DFT results

| Formula | Space group | System | Method | Calculated energy band gap [eV] | lab value |
|---|---|---|---|---|---|
| intermetallic Zr2PdGa | P4/mmm, no. 123 | - | r2SCAN | 0.0 | - |
| strontium lanthanum selenide (SrLa2Se4) | Fd-3m, no. 227 | - | HSE06 | 3.1 | - |
| IrSn2 | I4/mcm | - | optB86b-vdW | 0.0 | IrSn2 (Fm-3m): band gap 0 eV (a metal, no gap) |
| F2O6P2S | P-3, no. 147 | - | r²SCAN+D3(BJ) | 3.6 | - |
| CdAt2 | R-3m | at 1 GPa | Hartree-Fock+SOC | 6.7 | - |
| cubic hafnium(IV) nitride | I-43d, no. 220 | - | HISS+SOC | 2.3 | band gap 1.8 eV (at an unstated temperature, by x-ray absorption and emission) |
| Cd4N2BrI | R-3m | - | HSE06 | 0.0 | - |
| intermetallic Cu3Ir4Pb2 | P-3m1, no. 164 | - | HSE06 | 0.0 | - |
| ReAlSn | I4mm | - | r²SCANh | 1.0 | - |
| Ta3W2Mo | P3m1 | - | LDA | 0.0 | - |
| MgTiPtPd | F-43m | - | HSE06 | 0.0 | - |
| CdCu2S4Si | Pmn2_1, no. 31 | 10 GPa | DD-r²SCANH | 2.9 | CdCu2S4Si (orthorhombic, Pmn21) at ambient pressure: band gap 2.45 eV |
| NaNO2 | Imm2 | at 5 GPa | HSE06@PBE | 4.2 | NaNO2 (Imm2) at ambient pressure: optical gap 3.22 eV (77 K, optical absorption onset) |
| AsGa2Sb | P3m1, no. 156 | uniaxial [11-20] strain of +2.4%, laterally clamped | HISS | 0.4 | unstrained GaAs0.5Sb0.5 (alloy, F-43m): band gap 0.81 eV |
| sodium silver oxide (NaAgO2) | C2/c, no. 15 | - | HSE06 | 2.7 | - |
| Al2As3In3P2 | Imm2, no. 44 | - | optB88-vdW | 0.4 | - |